[DFT (PBE)] Ir₂Ag₂AlAs [P4mm]: calculated bandgap energy = 0.00 eV
[LAK] Ge₂SiC [P4̄m2], under biaxial strain of -2% in the (100) plane: calculated bandgap energy = 0.00 eV
[GW (G0W0 from PBE)] ordered Mg₀.₅Zn₀.₅O [P3m1], under biaxial strain of +1.5% in the (0001) plane: calculated bandgap energy = 3.68 eV; vs experimental value: Mg0.5Zn0.5O (alloy, P63mc): band gap 4.5 eV (film)
[GFN1-xTB (tight binding)] Zr₂Pt₃S₂Se₈ [P3̄m1], [112̄0] axis strained uniaxially by +2.4% (remark: doubtful: it relaxed to a cell whose proportions differ from the given one's by over 8%): calculated bandgap energy = 0.00 eV
[PBE+D3(BJ)] AlB3N3P [Pmm2], at 3 GPa: calculated bandgap energy = 1.11 eV
[GW (G0W0 from PBE)] ordered In₀.₅Sc₀.₅N [P3m1]: calculated bandgap energy = 2.12 eV
[SCAN] HfZrGe2O8 [Pm]: calculated bandgap energy = 4.35 eV
[AM05] PbCd₂SSe₂ [P3̄m1] (remark: doubtful: the gap is so narrow that the bands may be crossed or inverted): calculated bandgap energy = 0.10 eV
[DFT (LDA)] ordered InSe₀.₆₂₅S₀.₃₇₅ [Pm]: calculated bandgap energy = 0.35 eV
[DFT (PBE)] AgTa₃O₈ [Pmmn]: calculated bandgap energy = 1.57 eV
[HSE06@PBE] InGaAlAs₃ [P3m1]: calculated bandgap energy = 0.89 eV
[MS2] CsSc₃Au₂Te₆ [C2/m] (remark: doubtful: so small a gap may close between the k-points): calculated bandgap energy = 0.03 eV
[DFT (LDA)] WMo₂ReS₈ [P3m1]: calculated bandgap energy = 0.00 eV
[PBE+D4] Ga₂AlAs₃ [P3m1]: calculated bandgap energy = 0.73 eV
[MS2] Ce₂TiO₆ [P3̄m1]: calculated bandgap energy = 1.26 eV
[DFT (PBE)] NdAlO₃ [R3̄c], with the lattice vectors of LaAlO₃: calculated bandgap energy = 0.63 eV
[HSE06@PBE] ordered Mg₀.₅Cd₀.₅Se [Pmn2₁]: calculated bandgap energy = 2.27 eV
[HSE06@PBE] Cd₂HgZnS₄ [P3m1], ordered, space group P3m1, 40% unlike pairs: calculated bandgap energy = 1.54 eV
[DFT (PBEsol)] Pb5STe4 [R3m]: calculated bandgap energy = 0.30 eV
[PBE+U] Sr₂MoO₄ [I4/mmm], with the lattice vectors of Sr₂MnO₄: calculated bandgap energy = 0.00 eV; vs experimental value: unstrained Sr2MoO4 (I4/mmm): band gap 0 eV (a metal, no gap)
[hybrid DFT (HSE06)] rutile MgF₂ [P4₂/mnm]: calculated bandgap energy = 9.52 eV; vs experimental value: band gap 12.4 eV (reflectance)
[mBJ] Al4Se3S [P3m1]: calculated bandgap energy = 1.97 eV
[DFT (PBE)] ScInAl₂O₆ [R3], under biaxial strain of -2% in the (112̄0) plane: calculated bandgap energy = 3.54 eV
[GFN1-xTB (tight binding)] ordered Mo₀.₇₅W₀.₂₅Se₂ [Pmm2], under biaxial strain of -0.75% in the (010) plane: calculated bandgap energy = 1.15 eV
[HSE06@PBE] ZnSnO₃ [C2/m], +4.5% [001] uniaxial strain, lateral dimensions fixed: calculated bandgap energy = 2.24 eV; vs experimental value: unstrained ZnSnO3 (R-3): band gap 3.7 eV (powder, optical absorption)
[DFT (PBE)] MgPdF₄ [Cmmm], with the lattice vectors of MgNiF₄: calculated bandgap energy = 0.00 eV
[HSE06@PBE] LiBiO2 [R-3m]: calculated bandgap energy = 2.15 eV
[DFT (PBE)] cubic PbTiO3 [Pm-3m], started as Pmmm: calculated bandgap energy = 1.64 eV
[DFT (PBEsol)] YNbSi2 [Pmc21]: calculated bandgap energy = 0.00 eV
[GW (G0W0 from PBE)] Al3As2Sb [P3m1], +1% biaxial strain in the (10-10) plane: calculated bandgap energy = 1.20 eV
[DFT (LDA)] PbSnPSb [R3m]: calculated bandgap energy = 0.00 eV
[GW (G0W0 from PBEsol)] WMoS₃Se [P3m1], under biaxial strain of -3% in the (0001) plane: calculated bandgap energy = 1.27 eV